C12H16Cl2N4O5 (P-1): theory against experiment

### Volume
| source | value | notes |
|---|---|---|
| r2SCAN+rVV10 | 9.52 Å³/atom | calculated |
| experiment | 9.92 Å³/atom | 180 K, diffraction |